DFT results

At the PET-MAD-S 1.6 (machine-learned potential) level, Ti2InC (space group P63/mmc) (+2.25% uniaxial strain along [11-20]) shows an energy relative to the unstrained cell of 5.289 meV/atom and a uniaxial stress, positive in tension of 5.069 GPa.
According to DFT-LDA, bismuth ferrite (space group R3c) (ε_biax = -1% in the (10-10) plane) has a lattice constant c of 12.93 Å, a density of 9.620 g/cm³, a mean distance to the nearest neighbour of 1.997 Å, a shortest distance from O to its first shell of neighbours of 1.899 Å, a longest distance from O to its first shell of neighbours of 1.950 Å and a strain normal to the (10-10) plane of 1.012 %. When unstrained BiFeO3 (R3c) is measured, the density is 8.38 g/cm³ (bulk). When unstrained BiFeO3 (rhombohedral R3c) is measured, a = 5.58, c = 13.874 Å (powder, XRD Rietveld).
According to HSEsol, CdSnO2 (space group P4/nmm) (at 1 GPa) has a computed band gap of 1.6 eV.
According to GW (G0W0 from PBE), rock salt sodium fluoride (ε_biax = -2% in the (111) plane) has a computed smallest direct gap of 10.55 eV. In the lab, unstrained NaF (NaCl structure, Fm-3m) shows a band gap of 11.6 eV.
According to DFT (PBEsol), Tl₂Ga₂SeTe₃ (space group Fmm2) (uniaxially strained by +1.5% along [100]) has a volume of 29 Å³/atom.
According to DFT (PBE), Ho₃Mn₂Si₃ (space group Cmcm) has an energy of formation of -0.6 eV/atom.
At the DFT (PBEsol) level, Sc₂TiSiO₇ (space group Cm) (remark: doubtful) shows a mean electron mass of 3.32 m_e.
According to DFT (PBEsol), MnCoSi (space group P63/mmc) has a density of states within about 0.2 eV of the Fermi level of 0.791 states/eV per atom, a spin polarisation near the Fermi level of -22.68 % and a largest spin moment on one atom of 2.066 μB. Experiment gives MnCoSi (Pnma) an ordered moment of 2.2 μB (powder, for Mn, neutron diffraction).